crystal  space group  system  functional  remark  average volume per atom [Å3/atom]  experimental value
Hf$_2$S$_3$Te  No. 156  -  HSE06+D3(BJ)  -  22.9  -
Al$_3$Co  No. 194  +1.5% uniaxial strain along [0001]  rMS-RPBEl  -  14.2  -
La5Ga3  P63/mcm  -  PBEsol  doubtful: it relaxed to a cell whose proportions differ from the given one's by over 8%  29.0  La5Ga3 (P4/ncc): volume = 30.02 Å³/atom (diffraction)
GeSiC2  P3m1  -  PET-OMat-S (machine-learned potential)  -  11.6  -
Cd5HgS5Te  P3m1  -  MS0  -  27.1  -
Ge$_2$Mo$_5$Ti  No. 115  at 12 GPa  PBEsol  -  14.1  -
NiPdSi  No. 129  -  vdW-DF2  -  14.0  -
BaPdS$_2$  No. 63  -  r2SCAN  -  25.8  -
GeHf  No. 194  -  TM  -  20.1  -
HfPtS$_6$Zr  No. 156  -  r2SCAN+D3(BJ)  -  21.1  -
S$_8$Ta$_2$TiV  No. 10  -  rVV10  -  19.5  -
Mg$_5$Ta$_3$Zr  No. 5  -  PBEsol  -  20.2  -
AuCu$_2$Li  No. 119  -  r2SCAN  -  13.1  -
Sb$_8$Se$_9$  No. 166  +1% biaxial strain in the (0001) plane  rev-vdW-DF2  -  27.8  -
Co$_3$CuPt$_4$  No. 123  -  HSE06  -  14.1  -
α-neptunium  -  -  HSE06  -  18.2  volume = 19.22 Å³/atom (diffraction)
fct CoPt  -  -  EAM (force field)  -  12.9  volume = 13.34 Å³/atom (diffraction)
Cu$_2$Nb  No. 71  -  r2SCAN  -  13.7  -
Cu$_4$Pd$_3$Pt  No. 123  P4/mmm order with 50% unlike pairs  r2SCAN+SOC  -  13.2  -
ScAgSe2  P-3m1  +1.5% biaxial strain in the (10-10) plane  r2SCAN  -  22.2  -
Ni2AgAl5  P2  -  PBEsol  -  13.9  -
AgBCuGaO$_4$  No. 82  -  PBEsol  -  10.3  -
Al$_6$SrZn$_4$  No. 187  -  HISS  -  18.1  -
S$_6$SnTiZr  No. 156  -  rev-vdW-DF2  -  21.5  -
O$_3$SbSr  No. 12  -  PBEsol  -  14.3  -
silicon disulfide (SiS$_2$)  No. 140  -  HSE06+D3  -  28.7  SiS2 (I-42d): volume = 21.34 Å³/atom (diffraction)
orthorhombic Hf2SSeTe2  Pmm2  pressurized to 1.5 GPa  PBEsol  -  26.5  -
TiNb2Si2  P4/mbm  -2.25% biaxial strain in the (001) plane  PBEsol  -  14.8  -
FeNiSe  No. 164  -  r2SCAN+rVV10  doubtful  15.7  -
Au$_6$NiPd  No. 139  -  r2SCAN  -  16.4  -
Ag$_2$Si$_2$Sr  No. 139  -2% biaxial strain in the (001) plane  PBEsol  -  19.1  unstrained Ag2Si2Sr (I4/mmm): volume = 20.11 Å³/atom (diffraction)
CdHg$_5$S$_5$Se  No. 156  -  vdW-DF3-opt2  -  26.8  -